formula & space group & system & method & calculated band gap [eV] & observed \\
\hline
InClBr₂ & P1 & - & HSE06+D3(BJ) & 4.0 & - \\
LiLa₂CuO₂Te₂ & P4̄m2 & - & DD-PBE0 & 2.7 & - \\
chalcopyrite LiInSe₂ & I4̄2d & - & CAM-B3LYP+SOC & 4.9 & LiInSe2 (Pna21): band gap = 2.86 eV \\
NbMo₇C₄ & P3m1 & - & HSE & 0.0 & - \\
BaTiAs₂ & P6₃/mmc & biaxially strained by +3.6% in the (0001) plane & HISS & 0.0 & - \\
HfIn₂Zn & I4̄m2 & - & HISS & 0.0 & - \\
zinc-blende GaAs & F-43m & +0.75% shear strain between [110] and [001] & DFT-LDA & 0.4 & unstrained GaAs (F-43m): band gap = 1.42 eV (300 K) \\
H₂InCl₅ & P1 & - & M11 & 10.1 & - \\
CdSnSTe & Pmm2 & - & TPSS & 0.0 & - \\
ScSiSe₃ & R3̄ & - & DFT-LDA & 1.1 & - \\
ZnO & P6₃mc & biaxially strained by +1% in the (112̄0) plane & HSE & 2.3 & unstrained ZnO (phase not stated): band gap = 3.37 eV (direct, bulk, approximate) \\
rock salt CaSe & - & - & optB88-vdW & 2.3 & band gap = 3.85 eV \\
ScInGaN₃ & P3m1 & P = 12 GPa & SCAN0 & 4.0 & - \\
RbNaS & P4/nmm & +1% strain along [001], no Poisson relaxation & HSE06@PBE & 3.4 & - \\
CdHg₄Zn₃Se₈ & R3m & - & HISS+SOC & 0.7 & - \\
MgCdZnO₃ & P3m1 & uniaxial strain ε = +1.5% along [11̄00] & HSE & 2.0 & - \\